Relaxed structures from a DFT study of Co on Ga's site in Ga2O3 (R-3c)

They can include metastable forms and reference structures, such as a clean host or a free molecule. Learned potentials proposed many of the starting structures, and made any amorphous part.

A periodic cell (CoGa31O48, charge +3, atomic moments summing to 2.8 μB), relaxed in r2SCAN with forces of up to 0.20 eV/Å left:
80
Lattice="-4.9855 -8.6352 0 -9.971 0 0 -4.9855 -2.8784 -8.9624" pbc="T T T"
Ga -14.953 -8.638 -8.668
Ga -10.006 -8.621 -8.695
Ga -7.471 -4.36 -8.698
Ga -12.429 -4.297 -8.694
O -13.929 -10.091 -7.86
O -16.722 -8.788 -7.86
O -14.205 -7.021 -7.864
O -11.487 -5.74 -7.85
O -9.124 -10.186 -7.751
O -11.719 -8.79 -7.843
O -9.226 -7.084 -7.849
O -6.462 -5.756 -7.844
O -9.19 -4.451 -7.85
O -11.722 -2.723 -7.845
O -14.22 -4.272 -7.739
O -6.541 -2.813 -7.75
Ga -12.458 -7.178 -7.023
Ga -7.493 -7.2 -7.023
Ga -9.954 -2.891 -7.027
Co -4.979 -2.881 -6.881
Ga -17.387 -10.072 -6.418
Ga -12.491 -10.023 -6.413
Ga -14.98 -5.809 -6.414
Ga -9.97 -5.76 -6.424
O -10.721 -10.256 -5.619
O -15.675 -10.212 -5.609
O -13.232 -8.477 -5.606
O -8.244 -8.539 -5.638
O -15.955 -7.223 -5.607
O -10.956 -7.205 -5.611
O -13.237 -5.864 -5.636
O -8.222 -5.891 -5.613
O -10.727 -4.181 -5.614
O -5.697 -4.161 -5.622
O -13.489 -2.856 -5.626
O -8.42 -2.878 -5.642
Ga -14.955 -8.637 -4.757
Ga -9.948 -8.615 -4.772
Ga -12.452 -4.348 -4.771
Ga -7.504 -4.313 -4.77
Ga -12.46 -7.209 -4.184
Ga -7.468 -7.192 -4.184
Ga -9.982 -2.875 -4.186
Ga -4.987 -2.879 -4.087
O -11.471 -8.657 -3.387
O -6.497 -8.639 -3.352
O -14.198 -7.325 -3.35
O -9.197 -7.333 -3.365
O -11.721 -5.64 -3.364
O -6.712 -5.609 -3.389
O -8.993 -4.299 -3.367
O -4.003 -4.332 -3.366
O -11.728 -3.011 -3.39
O -6.735 -3.003 -3.363
O -9.213 -1.31 -3.355
O -4.216 -1.304 -3.364
Ga -9.97 -5.758 -2.569
Ga -4.994 -5.765 -2.543
Ga -7.48 -1.429 -2.542
Ga -2.48 -1.449 -2.544
Ga -7.486 -4.284 -1.951
Ga -14.958 -8.637 -1.948
Ga -9.937 -8.65 -1.949
Ga -12.486 -4.342 -1.95
O -8.189 -8.769 -1.081
O -13.229 -8.739 -1.088
O -10.673 -7.08 -1.136
O -5.76 -7.089 -1.088
O -13.466 -5.794 -1.083
O -8.476 -5.708 -1.137
O -10.757 -4.491 -1.138
O -5.748 -4.449 -1.138
O -3.244 -2.76 -1.136
O -8.254 -2.71 -1.083
O -10.924 -1.445 -1.088
O -5.961 -1.435 -1.133
Ga -12.382 -7.19 -0.364
Ga -7.521 -7.129 -0.365
Ga -10.006 -2.951 -0.368
Ga -4.983 -2.881 -0.304

A periodic cell (CoGa75O114), relaxed in r2SCAN:
190
Lattice="7.4783 10.0743 4.4812 12.4638 -1.4392 -4.4812 -4.9855 11.5135 -4.4812" pbc="T T T"
O 8.21 8.546 -7.814
O 5.789 10.206 -7.815
O 8.436 11.471 -7.815
Co 7.478 10.074 -6.875
Ga 7.484 7.217 -6.445
Ga 5.001 11.499 -6.445
Ga 9.95 11.507 -6.445
O 9.215 4.446 -5.601
O 6.503 5.769 -5.605
O 11.485 5.753 -5.599
O 4.231 7.071 -5.601
O 9.212 7.063 -5.599
O 1.733 8.765 -5.599
O 6.726 8.791 -5.619
O 11.702 8.764 -5.601
O 4.004 10.078 -5.599
O 8.965 10.064 -5.619
O 1.736 11.384 -5.601
O 6.743 11.367 -5.619
O 11.694 11.382 -5.605
O 4.237 13.071 -5.605
O 9.219 13.081 -5.599
O 6.501 14.388 -5.601
O 11.484 14.392 -5.601
O 9.217 15.704 -5.599
Ga 7.476 4.32 -4.78
Ga 12.462 4.306 -4.775
Ga -0.009 8.642 -4.775
Ga 4.976 8.643 -4.78
Ga 9.969 8.623 -4.78
Ga 12.462 12.949 -4.78
Ga 2.496 12.953 -4.78
Ga 7.49 12.957 -4.78
Ga 9.982 17.275 -4.775
Ga 12.47 1.41 -4.165
Ga 4.988 5.76 -4.19
Ga 9.973 5.752 -4.185
Ga -2.521 10.084 -4.165
Ga 2.488 10.075 -4.185
Ga 7.479 10.074 -4.167
Ga 12.459 10.075 -4.19
Ga 4.987 14.388 -4.19
Ga 9.974 14.396 -4.185
Ga 12.486 18.729 -4.165
O 8.467 -0.01 -3.365
O 10.726 1.312 -3.361
O 8.234 3.006 -3.362
O 13.219 3 -3.356
O 5.965 4.32 -3.363
O 10.952 4.315 -3.358
O 3.252 5.63 -3.36
O 8.236 5.625 -3.36
O 13.219 5.625 -3.359
O 0.754 7.328 -3.359
O 5.75 7.335 -3.375
O 10.727 7.325 -3.36
O -1.518 8.64 -3.357
O 3.473 8.636 -3.36
O 8.458 8.632 -3.365
O 13.441 8.637 -3.36
O 0.754 9.946 -3.358
O 5.74 9.948 -3.365
O 10.715 9.947 -3.375
O -1.734 11.644 -3.361
O 3.246 11.644 -3.36
O 8.237 11.644 -3.365
O 13.218 11.641 -3.363
O 5.97 12.941 -3.375
O 0.979 12.954 -3.362
O 10.953 12.955 -3.36
O -1.749 14.26 -3.365
O 3.252 14.262 -3.363
O 8.236 14.263 -3.36
O 13.222 14.263 -3.362
O 5.742 15.957 -3.36
O 10.729 15.962 -3.358
O 15.717 15.973 -3.365
O 8.462 17.271 -3.359
O 13.443 17.268 -3.361
O 10.735 18.583 -3.356
Ga 4.986 2.879 -2.535
Ga 9.97 2.876 -2.535
Ga 14.956 2.879 -2.534
Ga -2.492 7.196 -2.534
Ga 2.491 7.195 -2.532
Ga 7.481 7.192 -2.534
Ga 12.465 7.195 -2.532
Ga -0.001 11.516 -2.534
Ga 4.981 11.513 -2.534
Ga 9.973 11.518 -2.534
Ga 14.956 11.514 -2.535
Ga 2.492 15.83 -2.535
Ga 7.479 15.832 -2.533
Ga 12.466 15.831 -2.535
Ga 9.971 20.148 -2.534
Ga 4.984 -0.001 -1.942
Ga 2.492 4.315 -1.942
Ga 7.478 4.316 -1.949
Ga 12.465 4.317 -1.945
Ga -0.001 8.634 -1.945
Ga 4.986 8.634 -1.946
Ga 9.972 8.636 -1.946
Ga 14.959 8.636 -1.942
Ga 2.491 12.954 -1.949
Ga 7.477 12.953 -1.946
Ga 12.465 12.954 -1.949
Ga 17.451 12.952 -1.942
Ga 0 17.272 -1.942
Ga 4.983 17.272 -1.942
Ga 9.971 17.271 -1.945
O 4.225 1.568 -1.12
O 1.512 2.871 -1.111
O 6.498 2.878 -1.121
O -0.757 4.181 -1.116
O 4.229 4.187 -1.119
O 9.215 4.186 -1.12
O 1.736 5.884 -1.118
O 6.721 5.886 -1.123
O 11.707 5.886 -1.117
O 16.7 5.888 -1.116
O 4.006 7.195 -1.121
O 8.992 7.196 -1.12
O 13.978 7.197 -1.118
O 1.736 8.506 -1.117
O 6.724 8.506 -1.124
O 11.708 8.507 -1.121
O 16.7 8.509 -1.111
O 4.228 10.202 -1.121
O 9.213 10.204 -1.124
O 14.201 10.204 -1.119
O 1.51 11.514 -1.12
O 6.498 11.512 -1.124
O 11.484 11.513 -1.123
O 16.471 11.51 -1.12
O 4.23 12.824 -1.123
O 9.214 12.825 -1.121
O 14.201 12.823 -1.121
O 1.736 14.521 -1.121
O 6.721 14.521 -1.121
O 11.709 14.522 -1.12
O 4.005 15.831 -1.119
O 8.991 15.831 -1.117
O 1.738 17.144 -1.12
O 6.72 17.142 -1.118
O 4.223 18.842 -1.111
O 6.492 20.153 -1.116
Ga 2.485 1.425 -0.291
Ga 4.985 5.755 -0.292
Ga 9.971 5.755 -0.291
Ga 2.492 10.075 -0.291
Ga 7.478 10.074 -0.291
Ga 12.466 10.074 -0.292
Ga 17.465 10.075 -0.291
Ga 4.985 14.394 -0.292
Ga 9.972 14.393 -0.291
Ga 2.484 18.722 -0.291
Ga 4.978 2.876 0.295
Ga 2.491 7.195 0.298
Ga 7.479 7.195 0.295
Ga 12.465 7.195 0.298
Ga 4.985 11.514 0.295
Ga 9.972 11.514 0.295
Ga 14.963 11.508 0.295
Ga 2.494 15.839 0.295
Ga 7.479 15.833 0.298
O 5.739 4.444 1.121
O 3.473 5.757 1.122
O 8.459 5.756 1.122
O 5.742 7.066 1.12
O 10.727 7.067 1.125
O 3.249 8.765 1.125
O 8.234 8.764 1.121
O 13.22 8.765 1.122
O 5.965 10.075 1.12
O 10.952 10.075 1.119
O 3.249 11.384 1.122
O 8.235 11.385 1.121
O 13.224 11.384 1.121
O 5.741 13.083 1.12
O 10.727 13.083 1.122
O 3.472 14.395 1.121
O 8.459 14.391 1.125
O 5.742 15.702 1.122
Ga 4.988 8.635 1.954
Ga 9.97 8.638 1.954
Ga 7.477 12.951 1.953
Ga 7.478 10.074 2.543
O 6.495 8.638 3.358
O 9.214 9.941 3.358
O 6.726 11.644 3.358

A periodic cell (CoGa75O114, charge +2, atomic moments summing to 1.9 μB), relaxed in r2SCAN:
190
Lattice="7.4783 10.0743 4.4812 12.4638 -1.4392 -4.4812 -4.9855 11.5135 -4.4812" pbc="T T T"
O 8.207 8.658 -7.761
O 5.889 10.149 -7.78
O 8.335 11.422 -7.758
Co 7.479 10.068 -6.883
Ga 7.472 7.171 -6.426
Ga 4.97 11.541 -6.433
Ga 10.005 11.513 -6.435
O 9.21 4.464 -5.613
O 6.498 5.756 -5.602
O 11.477 5.763 -5.603
O 4.244 7.076 -5.61
O 9.204 7.084 -5.618
O 1.749 8.77 -5.603
O 6.755 8.799 -5.624
O 11.694 8.771 -5.609
O 4.032 10.081 -5.622
O 8.945 10.089 -5.626
O 6.731 11.337 -5.621
O 1.756 11.382 -5.612
O 11.713 11.382 -5.603
O 4.23 13.087 -5.602
O 9.206 13.055 -5.628
O 6.502 14.378 -5.609
O 11.473 14.376 -5.613
O 9.217 15.69 -5.603
Ga 7.478 4.312 -4.775
Ga 12.461 4.315 -4.78
Ga 0.004 8.642 -4.781
Ga 4.964 8.646 -4.766
Ga 9.975 8.611 -4.762
Ga 2.491 12.959 -4.775
Ga 7.499 12.967 -4.766
Ga 12.473 12.953 -4.775
Ga 9.978 17.267 -4.781
Ga 12.44 1.433 -4.195
Ga 9.974 5.745 -4.184
Ga 4.986 5.76 -4.185
Ga -2.481 10.1 -4.205
Ga 2.483 10.081 -4.185
Ga 12.465 10.072 -4.185
Ga 4.99 14.393 -4.186
Ga 9.984 14.4 -4.186
Ga 12.482 18.692 -4.192
Ga 7.477 10.074 -4.093
O 8.502 -0.026 -3.38
O 10.714 1.29 -3.36
O 8.237 3.002 -3.365
O 13.212 2.985 -3.363
O 5.971 4.324 -3.362
O 10.954 4.309 -3.365
O 3.251 5.634 -3.36
O 8.239 5.625 -3.365
O 13.217 5.616 -3.359
O 0.749 7.337 -3.36
O 5.758 7.344 -3.386
O 10.724 7.323 -3.362
O 3.474 8.643 -3.364
O 8.46 8.626 -3.366
O 13.441 8.633 -3.36
O -1.53 8.659 -3.364
O 0.748 9.949 -3.365
O 10.707 9.949 -3.387
O 5.734 9.95 -3.365
O 3.246 11.643 -3.365
O 8.245 11.647 -3.367
O 13.217 11.643 -3.361
O -1.748 11.663 -3.362
O 5.976 12.932 -3.387
O 0.975 12.955 -3.364
O 10.955 12.957 -3.367
O -1.774 14.239 -3.38
O 3.255 14.258 -3.361
O 8.244 14.259 -3.365
O 13.228 14.268 -3.364
O 5.749 15.958 -3.36
O 10.74 15.967 -3.365
O 15.718 16.011 -3.379
O 8.474 17.272 -3.36
O 13.476 17.27 -3.362
O 10.754 18.582 -3.362
Ga 4.996 2.882 -2.544
Ga 9.967 2.886 -2.534
Ga 14.947 2.879 -2.546
Ga -2.483 7.205 -2.542
Ga 2.489 7.2 -2.534
Ga 7.483 7.183 -2.526
Ga 12.466 7.191 -2.533
Ga 0.01 11.514 -2.533
Ga 4.974 11.519 -2.526
Ga 9.984 11.523 -2.527
Ga 14.954 11.519 -2.543
Ga 2.495 15.824 -2.543
Ga 7.487 15.834 -2.535
Ga 12.465 15.824 -2.531
Ga 9.979 20.139 -2.543
Ga 5.008 -0.007 -1.962
Ga 17.45 12.972 -1.96
Ga -0.016 17.258 -1.961
Ga 2.491 4.317 -1.943
Ga 7.483 4.316 -1.946
Ga 12.462 4.316 -1.945
Ga 0.002 8.64 -1.944
Ga 4.985 8.633 -1.935
Ga 9.977 8.634 -1.935
Ga 14.962 8.632 -1.943
Ga 2.491 12.952 -1.945
Ga 7.479 12.956 -1.936
Ga 12.467 12.956 -1.945
Ga 4.989 17.274 -1.944
Ga 9.977 17.268 -1.945
O 4.262 1.564 -1.133
O 1.503 2.855 -1.089
O 6.501 2.882 -1.123
O -0.76 4.179 -1.121
O 4.223 4.178 -1.116
O 9.22 4.188 -1.12
O 1.733 5.881 -1.12
O 6.721 5.887 -1.123
O 11.711 5.886 -1.117
O 16.708 5.886 -1.12
O 4.005 7.194 -1.122
O 8.993 7.197 -1.116
O 13.986 7.194 -1.119
O 1.737 8.506 -1.117
O 6.726 8.508 -1.123
O 11.713 8.506 -1.122
O 16.723 8.505 -1.092
O 4.232 10.204 -1.116
O 9.215 10.204 -1.124
O 14.216 10.201 -1.117
O 1.512 11.511 -1.119
O 6.501 11.511 -1.124
O 11.487 11.512 -1.125
O 16.464 11.537 -1.132
O 4.233 12.826 -1.124
O 9.217 12.824 -1.118
O 14.201 12.823 -1.123
O 1.74 14.519 -1.122
O 6.724 14.524 -1.123
O 11.71 14.525 -1.12
O 4.003 15.844 -1.115
O 8.994 15.832 -1.118
O 1.72 17.119 -1.132
O 6.723 17.149 -1.119
O 4.217 18.865 -1.092
O 6.496 20.159 -1.125
Ga 2.55 1.442 -0.344
Ga 4.983 5.752 -0.302
Ga 9.974 5.755 -0.29
Ga 2.493 10.075 -0.29
Ga 7.481 10.075 -0.292
Ga 12.474 10.074 -0.303
Ga 17.434 10.114 -0.341
Ga 4.986 14.399 -0.303
Ga 9.975 14.394 -0.29
Ga 2.469 18.664 -0.346
Ga 4.989 2.882 0.291
Ga 2.487 7.196 0.295
Ga 7.481 7.195 0.294
Ga 12.47 7.19 0.295
Ga 4.986 11.515 0.295
Ga 9.975 11.516 0.293
Ga 14.959 11.511 0.291
Ga 2.499 15.831 0.292
Ga 7.483 15.838 0.295
O 5.737 4.445 1.117
O 3.47 5.754 1.115
O 8.461 5.762 1.132
O 5.746 7.066 1.124
O 10.73 7.066 1.129
O 3.25 8.765 1.129
O 8.238 8.767 1.131
O 13.229 8.762 1.115
O 5.969 10.074 1.131
O 10.956 10.079 1.12
O 3.255 11.382 1.131
O 8.237 11.386 1.129
O 13.23 11.38 1.116
O 5.741 13.083 1.12
O 10.726 13.081 1.131
O 3.477 14.4 1.116
O 8.462 14.393 1.13
O 5.744 15.709 1.116
Ga 4.986 8.629 1.936
Ga 9.981 8.64 1.932
Ga 7.474 12.956 1.936
Ga 7.481 10.077 2.531
O 6.523 8.635 3.386
O 9.21 9.966 3.384
O 6.717 11.633 3.377

A periodic cell (CoGa75O114, charge -1, atomic moments summing to 2.9 μB), relaxed in r2SCAN:
190
Lattice="7.4783 10.0743 4.4812 12.4638 -1.4392 -4.4812 -4.9855 11.5135 -4.4812" pbc="T T T"
O 8.258 8.421 -7.869
O 5.656 10.226 -7.869
O 8.519 11.576 -7.869
Co 7.477 10.075 -7.07
Ga 7.48 7.229 -6.431
Ga 5.012 11.495 -6.431
Ga 9.941 11.498 -6.431
O 9.215 4.439 -5.599
O 6.497 5.759 -5.604
O 11.486 5.754 -5.604
O 4.219 7.06 -5.598
O 9.222 7.057 -5.597
O 6.701 8.733 -5.56
O 1.731 8.763 -5.604
O 11.718 8.759 -5.597
O 3.993 10.073 -5.597
O 9.028 10.072 -5.56
O 1.729 11.386 -5.599
O 6.704 11.418 -5.559
O 11.705 11.383 -5.604
O 4.23 13.081 -5.604
O 9.219 13.093 -5.597
O 6.497 14.404 -5.598
O 11.488 14.397 -5.598
O 9.215 15.706 -5.604
Ga 7.476 4.321 -4.783
Ga 12.462 4.316 -4.778
Ga -0.002 8.637 -4.778
Ga 4.983 8.632 -4.772
Ga 9.975 8.635 -4.772
Ga 12.461 12.95 -4.783
Ga 2.496 12.953 -4.783
Ga 7.476 12.956 -4.772
Ga 9.973 17.27 -4.778
Ga 12.47 1.438 -4.178
Ga 4.986 5.756 -4.191
Ga 9.97 5.758 -4.189
Ga -2.498 10.069 -4.178
Ga 2.493 10.074 -4.189
Ga 7.478 10.074 -4.248
Ga 12.463 10.076 -4.191
Ga 4.984 14.391 -4.191
Ga 9.97 14.391 -4.189
Ga 12.461 18.716 -4.178
O 8.43 0.02 -3.355
O 10.73 1.322 -3.363
O 8.231 3.013 -3.364
O 13.222 3.024 -3.363
O 5.964 4.316 -3.364
O 10.949 4.32 -3.361
O 3.248 5.628 -3.362
O 8.232 5.63 -3.363
O 13.219 5.633 -3.363
O 0.761 7.323 -3.363
O 10.729 7.322 -3.357
O -1.501 8.624 -3.363
O 3.468 8.635 -3.357
O 8.461 8.639 -3.352
O 13.444 8.634 -3.362
O 0.759 9.946 -3.361
O 5.744 9.941 -3.352
O -1.728 11.635 -3.362
O 3.251 11.644 -3.363
O 8.229 11.643 -3.352
O 13.221 11.643 -3.364
O 10.95 12.95 -3.364
O 0.985 12.953 -3.364
O -1.706 14.277 -3.355
O 3.248 14.264 -3.364
O 8.236 14.266 -3.357
O 13.217 14.258 -3.364
O 15.709 15.927 -3.354
O 5.742 15.961 -3.362
O 10.726 15.958 -3.361
O 8.454 17.267 -3.363
O 13.432 17.267 -3.363
O 10.712 18.575 -3.363
O 5.729 7.312 -3.34
O 10.745 9.941 -3.34
O 5.96 12.97 -3.34
Ga 4.982 2.882 -2.534
Ga 9.969 2.876 -2.535
Ga 14.961 2.874 -2.537
Ga -2.5 7.194 -2.537
Ga 2.494 7.196 -2.533
Ga 7.477 7.205 -2.543
Ga 12.462 7.197 -2.533
Ga -0.002 11.516 -2.535
Ga 4.993 11.509 -2.543
Ga 9.963 11.509 -2.543
Ga 14.955 11.51 -2.534
Ga 2.496 15.832 -2.534
Ga 7.477 15.829 -2.533
Ga 12.466 15.831 -2.535
Ga 9.972 20.155 -2.537
Ga 2.495 4.322 -1.951
Ga 7.478 4.322 -1.953
Ga 14.951 8.635 -1.951
Ga 2.495 12.95 -1.953
Ga 12.459 12.951 -1.953
Ga 4.987 17.265 -1.951
Ga 4.98 0.002 -1.943
Ga 12.464 4.32 -1.949
Ga 0.001 8.633 -1.949
Ga 4.987 8.636 -1.947
Ga 9.968 8.637 -1.947
Ga 7.477 12.95 -1.947
Ga 17.449 12.948 -1.943
Ga 0.003 17.273 -1.943
Ga 9.968 17.269 -1.949
O 4.225 1.573 -1.121
O 1.518 2.891 -1.142
O 6.499 2.881 -1.124
O -0.756 4.19 -1.123
O 4.232 4.194 -1.126
O 9.212 4.19 -1.122
O 1.737 5.888 -1.122
O 6.722 5.885 -1.121
O 11.707 5.886 -1.121
O 16.69 5.886 -1.123
O 4.003 7.197 -1.118
O 8.991 7.195 -1.121
O 13.973 7.195 -1.122
O 1.736 8.506 -1.121
O 6.721 8.505 -1.116
O 11.707 8.504 -1.118
O 16.679 8.505 -1.142
O 4.227 10.203 -1.121
O 9.215 10.203 -1.116
O 14.192 10.203 -1.126
O 1.515 11.514 -1.121
O 6.497 11.514 -1.115
O 11.483 11.514 -1.121
O 16.466 11.509 -1.12
O 4.228 12.823 -1.121
O 9.214 12.824 -1.121
O 14.197 12.823 -1.124
O 1.737 14.518 -1.124
O 6.723 14.521 -1.118
O 11.706 14.518 -1.122
O 4.008 15.825 -1.125
O 8.99 15.831 -1.121
O 1.741 17.141 -1.121
O 6.723 17.139 -1.122
O 4.236 18.826 -1.142
O 6.498 20.147 -1.122
Ga 2.483 1.449 -0.283
Ga 4.986 5.759 -0.294
Ga 9.971 5.757 -0.296
Ga 2.493 10.073 -0.296
Ga 7.478 10.074 -0.293
Ga 12.461 10.074 -0.294
Ga 17.444 10.062 -0.283
Ga 4.986 14.39 -0.294
Ga 9.969 14.392 -0.296
Ga 2.505 18.712 -0.283
Ga 4.991 2.881 0.295
Ga 2.491 7.195 0.295
Ga 7.478 7.195 0.292
Ga 12.465 7.196 0.295
Ga 4.984 11.514 0.292
Ga 9.971 11.514 0.292
Ga 14.95 11.518 0.295
Ga 2.491 15.824 0.295
Ga 7.477 15.832 0.295
O 5.748 4.452 1.119
O 3.475 5.758 1.119
O 8.459 5.754 1.114
O 5.742 7.068 1.12
O 10.73 7.067 1.115
O 3.248 8.763 1.115
O 8.233 8.763 1.117
O 13.217 8.766 1.12
O 5.964 10.076 1.117
O 10.95 10.074 1.12
O 3.246 11.385 1.114
O 8.236 11.385 1.117
O 13.212 11.389 1.119
O 5.742 13.082 1.12
O 10.728 13.084 1.115
O 3.473 14.383 1.119
O 8.456 14.394 1.115
O 5.741 15.699 1.119
Ga 9.967 8.634 1.95
Ga 7.48 12.95 1.95
Ga 4.986 8.639 1.95
Ga 7.478 10.074 2.542
O 6.495 8.634 3.357
O 9.216 9.943 3.356
O 6.722 11.645 3.356

A periodic cell (CoGa75O114, charge +1, atomic moments summing to 1 μB), relaxed in r2SCAN:
190
Lattice="7.4783 10.0743 4.4812 12.4638 -1.4392 -4.4812 -4.9855 11.5135 -4.4812" pbc="T T T"
O 8.209 8.595 -7.784
O 5.847 10.184 -7.782
O 8.397 11.436 -7.796
Co 7.468 10.074 -6.863
Ga 7.48 7.19 -6.446
Ga 4.978 11.515 -6.435
Ga 9.976 11.516 -6.444
O 9.212 4.454 -5.608
O 6.501 5.767 -5.606
O 11.48 5.756 -5.599
O 4.239 7.077 -5.604
O 9.205 7.073 -5.608
O 1.738 8.767 -5.6
O 6.743 8.799 -5.627
O 11.695 8.767 -5.604
O 4.014 10.078 -5.605
O 8.95 10.079 -5.623
O 1.744 11.382 -5.607
O 6.738 11.351 -5.62
O 11.698 11.382 -5.604
O 4.234 13.075 -5.604
O 9.216 13.07 -5.607
O 6.501 14.38 -5.605
O 11.479 14.387 -5.606
O 9.216 15.698 -5.599
Ga 7.477 4.317 -4.778
Ga 12.461 4.308 -4.777
Ga -0.007 8.641 -4.777
Ga 4.963 8.645 -4.767
Ga 9.973 8.613 -4.771
Ga 2.491 12.955 -4.776
Ga 7.498 12.966 -4.773
Ga 12.465 12.952 -4.777
Ga 9.979 17.272 -4.777
Ga 12.459 1.415 -4.176
Ga 9.971 5.748 -4.185
Ga 4.987 5.76 -4.188
Ga -2.511 10.091 -4.179
Ga 2.484 10.078 -4.184
Ga 12.46 10.074 -4.188
Ga 4.987 14.39 -4.187
Ga 9.979 14.397 -4.184
Ga 12.485 18.712 -4.189
Ga 7.478 10.078 -4.119
O 8.487 -0.022 -3.373
O 10.721 1.294 -3.361
O 8.236 3.003 -3.362
O 13.213 2.988 -3.358
O 5.967 4.321 -3.363
O 10.951 4.31 -3.361
O 3.252 5.631 -3.36
O 8.236 5.624 -3.362
O 13.217 5.62 -3.358
O 0.751 7.332 -3.358
O 5.754 7.343 -3.384
O 10.723 7.324 -3.361
O -1.526 8.65 -3.359
O 3.472 8.639 -3.36
O 8.456 8.629 -3.371
O 13.44 8.636 -3.359
O 0.75 9.947 -3.36
O 5.736 9.949 -3.367
O 10.706 9.948 -3.383
O 3.245 11.643 -3.361
O 8.241 11.647 -3.368
O 13.216 11.642 -3.362
O -1.743 11.653 -3.359
O 5.974 12.934 -3.383
O 0.975 12.954 -3.362
O 10.954 12.957 -3.361
O -1.768 14.251 -3.373
O 3.252 14.261 -3.362
O 8.238 14.262 -3.362
O 13.223 14.267 -3.362
O 5.744 15.957 -3.36
O 10.732 15.966 -3.361
O 15.717 15.991 -3.373
O 8.468 17.273 -3.359
O 13.454 17.273 -3.363
O 10.752 18.588 -3.359
Ga 4.989 2.879 -2.537
Ga 9.969 2.879 -2.534
Ga 14.95 2.88 -2.537
Ga -2.487 7.2 -2.539
Ga 2.489 7.195 -2.533
Ga 7.481 7.186 -2.53
Ga 12.465 7.193 -2.533
Ga 0.002 11.514 -2.535
Ga 4.976 11.517 -2.529
Ga 9.978 11.522 -2.529
Ga 14.953 11.517 -2.538
Ga 2.491 15.827 -2.538
Ga 7.481 15.835 -2.533
Ga 12.464 15.83 -2.535
Ga 9.972 20.142 -2.537
Ga 17.45 12.961 -1.951
Ga -0.006 17.267 -1.951
Ga 4.99 -0.003 -1.949
Ga 2.491 4.314 -1.94
Ga 7.478 4.315 -1.946
Ga 12.463 4.316 -1.945
Ga -0.002 8.636 -1.945
Ga 4.984 8.633 -1.938
Ga 9.974 8.635 -1.94
Ga 14.959 8.635 -1.941
Ga 2.49 12.954 -1.946
Ga 7.477 12.956 -1.94
Ga 12.466 12.955 -1.946
Ga 4.984 17.272 -1.941
Ga 9.974 17.271 -1.944
O 4.235 1.565 -1.123
O 1.506 2.86 -1.1
O 6.498 2.878 -1.12
O -0.76 4.177 -1.116
O 4.226 4.183 -1.117
O 9.217 4.185 -1.121
O 1.733 5.882 -1.118
O 6.72 5.887 -1.124
O 11.708 5.885 -1.118
O 16.702 5.888 -1.119
O 4.004 7.195 -1.121
O 8.991 7.196 -1.12
O 13.981 7.196 -1.118
O 1.735 8.505 -1.117
O 6.724 8.506 -1.126
O 11.709 8.505 -1.122
O 16.713 8.511 -1.099
O 4.228 10.204 -1.118
O 9.213 10.205 -1.126
O 14.206 10.203 -1.116
O 1.509 11.513 -1.12
O 6.498 11.512 -1.125
O 11.483 11.512 -1.123
O 16.466 11.525 -1.124
O 4.231 12.824 -1.123
O 9.215 12.824 -1.119
O 14.2 12.824 -1.12
O 1.735 14.52 -1.121
O 6.722 14.523 -1.122
O 11.709 14.525 -1.121
O 4.002 15.836 -1.117
O 8.992 15.833 -1.118
O 1.729 17.135 -1.124
O 6.72 17.144 -1.118
O 4.216 18.85 -1.1
O 6.491 20.156 -1.116
Ga 2.507 1.424 -0.315
Ga 4.983 5.754 -0.297
Ga 9.971 5.755 -0.291
Ga 2.491 10.075 -0.291
Ga 7.478 10.074 -0.292
Ga 12.467 10.074 -0.296
Ga 17.447 10.101 -0.321
Ga 4.985 14.395 -0.296
Ga 9.972 14.393 -0.29
Ga 2.475 18.697 -0.316
Ga 4.978 2.877 0.293
Ga 2.489 7.196 0.298
Ga 7.479 7.195 0.296
Ga 12.466 7.193 0.298
Ga 4.984 11.514 0.297
Ga 9.972 11.514 0.297
Ga 14.959 11.509 0.295
Ga 2.494 15.835 0.293
Ga 7.48 15.834 0.297
O 5.735 4.442 1.119
O 3.47 5.754 1.12
O 8.459 5.758 1.125
O 5.743 7.065 1.119
O 10.726 7.066 1.128
O 3.249 8.767 1.128
O 8.233 8.765 1.124
O 13.224 8.764 1.121
O 5.967 10.075 1.125
O 10.953 10.075 1.119
O 3.25 11.383 1.127
O 8.234 11.383 1.125
O 13.227 11.381 1.12
O 5.74 13.082 1.121
O 10.725 13.082 1.126
O 3.472 14.399 1.119
O 8.46 14.391 1.128
O 5.741 15.706 1.12
Ga 4.988 8.632 1.942
Ga 9.972 8.638 1.945
Ga 7.475 12.953 1.947
Ga 7.479 10.074 2.537
O 6.503 8.635 3.367
O 9.213 9.944 3.364
O 6.719 11.637 3.368
